MACE-MPA-0 (machine-learned potential) gives chromium ditelluride (space group Pnnm, no. 58) ((001) plane strained biaxially by -1%) (remark: not the ground state) an energy relative to the unstrained cell of 1.779 meV/atom and a mean in-plane stress, positive in tension of -1.116 GPa.
HSE06 hybrid DFT gives LaRuIrAsP (space group C222, no. 21) an energy of formation of -1.1 eV per atom.
HSE06 hybrid DFT gives the iron nickel boride Fe<sub>2</sub>NiB (space group I-4, no. 82) (uniaxially strained by +0.5% along [001]) a computed band gap of 0.0 eV.
HSE06+D3(BJ) predicts that C<sub>10</sub>H<sub>6</sub>Cl<sub>2</sub>N<sub>2</sub>O<sub>4</sub> (space group P-1, no. 2) ((001) plane strained biaxially by -1%) has a volume of 12 Å³ per atom. Measurements on unstrained C10H6Cl2N2O4 (P-1) find a volume of 12.18 Å³/atom (230 K, diffraction).
DD-r2SCANH gives the lutetium scandium aluminum oxide Lu<sub>2</sub>ScAlO<sub>6</sub> (space group C2/m, no. 12) (uniaxially strained by -3% along [010]) a computed smallest direct gap of 6.534 eV.
r2SCAN meta-GGA predicts that the beryllium arsenide BeAs<sub>2</sub> (space group C2/c, no. 15) (pressure: 12 GPa) (remark: doubtful) has a mean electron mass of 0.37 electron masses.
RPA@r2SCAN gives zinc germanium diarsenide (space group R3m, no. 160) an energy of formation of -0.1 eV per atom. Experiment gives ZnGeAs2 (I-42d) a formation enthalpy of -73.2 kJ/mol.
PET-OMat-S (machine-learned potential) gives CrIr2Ge (space group Fm-3m) a volume of 14 Å³ per atom.